First-principles data

Pb4CdS3Se2 (space group I4/mmm), -2.4% uniaxial strain along [001] by HSE06 → lattice parameter along the a axis 4.275 Å, lattice parameter c 28.93 Å, mass per unit volume 7.509 g/cm³, ⟨d_NN⟩ 2.732 Å, d_min(Se–first shell) 2.656 Å, d_max from Se to its first coordination shell 3.179 Å
CoNi (space group R-3m), at 9 GPa by r2SCAN → lattice parameter along the a axis 2.422 Å, lattice parameter c 12.05 Å, mass per unit volume 9.576 g/cm³, ⟨d_NN⟩ 2.422 Å, average of the 12 shortest interatomic distances from the Ni site 2.434 Å
Ag2AuSb4 (space group #12), biaxial ε_∥ = +1%, (001) plane by r2SCAN → lattice parameter along the a axis 7.890 Å, cell length b 4.603 Å, lattice parameter c 9.981 Å, mass per unit volume 8.506 g/cm³, ⟨d_NN⟩ 2.846 Å, d_min(Au–first shell) 2.793 Å
MgSiO3 (space group P21/c), +3% biaxial strain in the (100) plane by r2SCAN → lattice parameter along the a axis 18.04 Å, cell length b 9.086 Å, lattice parameter c 5.337 Å, mass per unit volume 3.050 g/cm³, ⟨d_NN⟩ 1.700 Å, d_min(Si–first shell) 1.594 Å; vs experimental value: unstrained MgSiO3 (phase not stated): density 3.19 g/cm³ (monoclinic)
As2K4PPb4Sb (space group #8) by r2SCAN → lattice parameter along the a axis 26.14 Å, cell length b 4.341 Å, lattice parameter c 7.529 Å, mass per unit volume 5.221 g/cm³, ⟨d_NN⟩ 2.962 Å, β angle of the conventional unit cell 106.5 degrees
Hf5Te4 (space group I4/m), +1% biaxial strain in the (001) plane by r2SCAN → lattice parameter along the a axis 10.81 Å, lattice parameter c 3.739 Å, mass per unit volume 10.66 g/cm³, ⟨d_NN⟩ 2.925 Å, d_min(Te–first shell) 2.902 Å, d_max from Te to its first coordination shell 3.111 Å
SrCF (space group C2/m), -1.5% biaxial strain in the (001) plane by HSE06 → lattice parameter along the a axis 7.113 Å, cell length b 4.050 Å, lattice parameter c 7.346 Å, mass per unit volume 3.740 g/cm³, ⟨d_NN⟩ 2.083 Å, d_min(C–first shell) 1.247 Å
BaSrCrSnO6 (space group F-43m) by r2SCAN → lattice parameter along the a axis 7.983 Å, mass per unit volume 6.419 g/cm³, ⟨d_NN⟩ 2.126 Å, d_min(Sn–first shell) 2.055 Å, d_max from Sn to its first coordination shell 2.055 Å
BGa2N3 (space group #44), under an applied pressure of 5 GPa by r2SCAN → lattice parameter along the a axis 2.934 Å, cell length b 8.835 Å, lattice parameter c 4.250 Å, mass per unit volume 5.797 g/cm³, ⟨d_NN⟩ 1.695 Å, d_min(N–first shell) 1.545 Å
Ba2Cl2PTl (space group #187), biaxial ε_∥ = +3%, (0001) plane by r2SCAN → lattice parameter along the a axis 4.633 Å, lattice parameter c 11.71 Å, mass per unit volume 4.430 g/cm³, ⟨d_NN⟩ 3.260 Å, d_min(Ba–first shell) 3.214 Å, relative change in the (0001) interplanar spacing -1.841 %
Al2O7Ti2 (space group #15), under an applied pressure of 6 GPa by r2SCAN → lattice parameter along the a axis 6.524 Å, cell length b 7.888 Å, lattice parameter c 10.07 Å, mass per unit volume 3.526 g/cm³, ⟨d_NN⟩ 1.774 Å, d_min(O–first shell) 1.741 Å
C5FeO5 (space group C2/c), at 1 GPa by HSE06+D3 → lattice parameter along the a axis 11.41 Å, cell length b 6.570 Å, lattice parameter c 9.021 Å, mass per unit volume 2.025 g/cm³, ⟨d_NN⟩ 1.202 Å, d_min(C–first shell) 1.141 Å; vs experimental value: C5FeO5 (C2/c): a = 11.71, b = 6.8, c = 9.28 Å (X-ray diffraction, on the paper's own axes)